First-principles data

We ran WC on Pb2SSe (P4/mmm) and found that its calculated band gap is 0.22 eV. Experimentally, PbS0.5Se0.5 (alloy, Fm-3m) has a band gap of 0.33 eV (300 K).